HSE06 hybrid DFT gives AlSiP3 (Pnma) a theoretical least direct gap of 1.90 eV.

r2SCAN meta-GGA predicts that Fe3Ni2 (P4/mmm) has a magnetic moment of 1.95 μB/atom. When Fe0.6Ni0.4 (alloy, Fm-3m) is measured, the saturation moment per atom is 1.78 μB (magnetisation).

PBEsol+DMFT at 600 K with a fixed double counting, paramagnetic gives MgCoGa (Imma) (double counting: fixed, bands: pbesol, kelvin: 600) a paramagnet's gap by DMFT of 0.0 eV, a mass enhancement by DMFT of 1.90, an electronic heat capacity coefficient γ by DMFT, per formula unit of 15.5 mJ/(mol K²), a paramagnet's largest lasting local moment along one axis by DMFT of 0.48 μB and a largest instantaneous local moment along one axis by DMFT of 1.42 μB.

r2SCAN+rVV10 predicts that the (11-20) facet of S (sulfur) (P3221) has a surface energy of 0.15 J/m2.

AFQMC on the volume (with the RPA's size correction) gives ilmenite CdTiO3 (R-3) a bulk modulus by AFQMC of 170 GPa, a volume by AFQMC of 11.73 Å³ per atom and a correction by AFQMC to the volume of -0.8 %. As measured, it has a volume of 11.85 Å³/atom (diffraction). As measured, CdTiO3 (phase not stated) has a bulk modulus of 214 GPa.

r2SCAN+DMFT at 600 K with a fixed double counting predicts that Ti3SnO (Cmcm) has a magnetic ions' share of the states at the poorer edge of the gap by DMFT, taken as 0 if there is no gap or a wide band sets it of 0.00 %.

r2SCAN meta-GGA predicts that Zr2Ni3 (Fdd2) has a bulk modulus of 157 GPa.

r2SCAN meta-GGA predicts that CaNi2As2 (I4/mmm) has a volume of 16.3 Å³/atom.

r2SCAN meta-GGA gives HfZr3Se6 (C2/m) a formation energy of -1.54 eV/atom.

r2SCAN meta-GGA predicts that K-phase YSiO2N (C2/c) has a shear modulus of 69 GPa and a Young's modulus of 175 GPa.

r2SCAN meta-GGA predicts that a Ni2In-type MnPtGa(11-24) slab has a work function of 4.39 eV.

G0W0@HSE06 gives SnVO4 (I41md) (start: HSE06) a band gap by G0W0 from HSE06 of 2.84 eV, a least direct gap within one spin by G0W0 from HSE06 of 2.89 eV, a splitting of the conduction edge between the spins by G0W0 from HSE06 of 0.00 eV and a splitting of the valence edge between the spins by G0W0 from HSE06 of 0.00 eV.

r2SCAN meta-GGA predicts that the (103) surface of ScTi2N3 (Immm) has a surface energy of 1.45 J/m2.

the RPA on the bulk modulus (on r2SCAN's orbitals) gives MgS (magnesium sulfide) (F-43m) a bulk modulus by the RPA of 62.7 GPa. In experiments on MgS (Fm-3m), the bulk modulus is 78.9 GPa (powder, high-pressure equation of state).

r2SCAN meta-GGA predicts that Th2SnC2 (C2/c) has a formation energy of -0.49 eV/atom.

HSEsol gives La2CuFeO6 (R-3) a theoretical least direct gap of 1.89 eV and a density of 7.20 g/cm³.

r2SCAN meta-GGA predicts that the (221) surface of MnFe2Sn3 (Cmmm) has a work function of 4.24 eV.

r2SCAN meta-GGA gives ScAl2CON (R3m) a magnetic moment of 0.00 μB/atom.

HSE06 hybrid DFT gives Ca2(O2)F2 (C2/m) a theoretical least direct gap of 6.29 eV.

r2SCAN+U gives Cu7V6O19 (P-1) a gain of a spin spiral over the lowest collinear order of 0.0 meV per magnetic atom, an angle from collinear of the spiral's nearest spins that turn of 0.00 ° and a twist of the spin spiral of 0 ° per nm.

r2SCAN meta-GGA predicts that Sc2NCl (R-3m) has a formation energy of -1.84 eV/atom.

the relaxation of a second structure type (r2SCAN) predicts that MgPtBi (F-43m) has a theoretical change of the functional's gap to the PbFCl-type form of 0.00 eV and a change of volume to the PbFCl-type form of -8.0 %.

DFT (PBEsol) gives the (10-10) surface of Sc6FeAs2 (P-62m) (no spin) a work function of 3.14 eV.

r2SCAN meta-GGA predicts that an Y4AuGa12(110) slab (Im-3m) has a surface energy of 0.98 J/m2.

AFQMC on cohesion (against r2SCAN) predicts that GeO (germanium monoxide) (P212121) has a correction by AFQMC to the cohesive energy of 0.03 eV per atom.

r2SCAN meta-GGA predicts that L10 platinum manganese has a shear modulus of 95 GPa and a Young's modulus of 242 GPa.

PBEsol against the same mixture relaxed again gives Ti2SiN (P63/mmc) (compare: mixture) an energy in PBEsol above the mixture of its competing phases of 16 meV per atom.

r2SCAN meta-GGA predicts that the (001) surface of Li3MnNb4O12 (P1) has a surface energy of 0.92 J/m2.

r2SCAN meta-GGA gives TiMoN2 (Pnma) a formation energy of -1.10 eV/atom.

r2SCAN+rVV10 predicts that Mg3Se2S (P-3m1) has a formation energy of -1.54 eV/atom.

r2SCAN meta-GGA gives NiGaSn (Pnma) a formation energy of -0.19 eV/atom.

r2SCAN meta-GGA predicts that a Sr2H3I(10-11) slab (P-3m1) has a surface energy of 0.35 J/m2.